Compound & Space group & System & Method & Remark & Result & measured \\
\hline
Na$_{6}$CSe & No. 187 & - & DFT-PBE & - & near-Fermi-level density of states (DOS, window half-width ≈ 0.2 eV) 0.218 states/eV per atom & - \\
PbGe & No. 119 & constrained to the SnGe lattice & DFT-PBEsol & - & near-Fermi-level density of states (DOS, window half-width ≈ 0.2 eV) 0.437 states/eV per atom; average electron speed at the Fermi level 12.69 10⁵ m/s & - \\
Lu$_{6}$AuCd & No. 200 & pressurized to 2 GPa & DFT-PBEsol & - & near-Fermi-level density of states (DOS, window half-width ≈ 0.2 eV) 1.246 states/eV per atom & - \\
TaTi$_{2}$C$_{3}$ & No. 71 & - & DFT-PBEsol & - & near-Fermi-level density of states (DOS, window half-width ≈ 0.2 eV) 0.270 states/eV per atom & - \\
AgSbPCl & No. 38 & pressurized to 4.5 GPa & PBE+D3(BJ) & - & near-Fermi-level density of states (DOS, window half-width ≈ 0.2 eV) 0.188 states/eV per atom & - \\
Co$_{3}$Fe & No. 221 & - & SCAN & - & near-Fermi-level density of states (DOS, window half-width ≈ 0.2 eV) 0.578 states/eV per atom; spin polarization around the Fermi energy -57.14 %; largest atomic spin magnetic moment 2.856 μB & - \\
AlPN$_{2}$ & No. 187 & constrained to the AlBN$_{2}$ lattice & DFT (r2SCAN) & - & near-Fermi-level density of states (DOS, window half-width ≈ 0.2 eV) 0.301 states/eV per atom; average electron speed at the Fermi level 7.157 10⁵ m/s & - \\
BaAl$_{2}$SnO$_{6}$ & No. 123 & pressurized to 1.5 GPa & DFT-PBEsol & doubtful & near-Fermi-level density of states (DOS, window half-width ≈ 0.2 eV) 0.173 states/eV per atom & - \\
Na$_{2}$NdBiSb & No. 129 & - & DFT-PBE & - & near-Fermi-level density of states (DOS, window half-width ≈ 0.2 eV) 3.748 states/eV per atom; spin polarization around the Fermi energy 97.27 %; largest atomic spin magnetic moment 3.538 μB & - \\
Ni$_{2}$FeCo & No. 25 & - & DFT-PBE & - & near-Fermi-level density of states (DOS, window half-width ≈ 0.2 eV) 0.933 states/eV per atom; average electron speed at the Fermi level 2.760 10⁵ m/s; spin polarization around the Fermi energy -65.47 %; largest atomic spin magnetic moment 2.602 μB; isotropically averaged Drude plasma energy 5.613 eV; direction-averaged resistivity scaling figure of merit (ρ$_{0λ}$) 7.571 10⁻¹⁶ Ω m² & - \\
Si7C & P-43m & - & DFT (LDA) & - & near-Fermi-level density of states (DOS, window half-width ≈ 0.2 eV) 0.063 states/eV per atom & - \\
MgSi$_{3}$ & No. 187 & - & DFT-PBE & - & near-Fermi-level density of states (DOS, window half-width ≈ 0.2 eV) 0.397 states/eV per atom; elastic modulus C$_{11}$ 51.07 GPa; elastic modulus C$_{12}$ 49.56 GPa; elastic modulus C$_{13}$ 75.92 GPa; elastic modulus C$_{33}$ 110.7 GPa; elastic modulus C$_{44}$ 21.69 GPa & - \\
Sc2PCl & Fmmm & at 9 GPa & DFT-PBEsol & - & near-Fermi-level density of states (DOS, window half-width ≈ 0.2 eV) 0.551 states/eV per atom & - \\
PtMn$_{3}$ & No. 221 & - & DFT-PBE & not the ground state & near-Fermi-level density of states (DOS, window half-width ≈ 0.2 eV) 1.178 states/eV per atom; spin polarization around the Fermi energy 15.70 %; largest atomic spin magnetic moment 0.670 μB & ordered moment = 3 μB (for Mn, give or take 0.3, at 77 K, by neutron diffraction, on a powder) \\
HfVS$_{4}$ & - & freestanding sheet & DFT-PBE & - & near-Fermi-level density of states (DOS, window half-width ≈ 0.2 eV) 0.683 states/eV per atom; largest atomic spin magnetic moment 0.001 μB; spin polarization around the Fermi energy 85.27 % & - \\
MoReTe$_{4}$ & No. 187 & pressurized to 0.5 GPa & rVV10 & - & near-Fermi-level density of states (DOS, window half-width ≈ 0.2 eV) 0.588 states/eV per atom; spin polarization around the Fermi energy 23.86 %; largest atomic spin magnetic moment 0.414 μB & - \\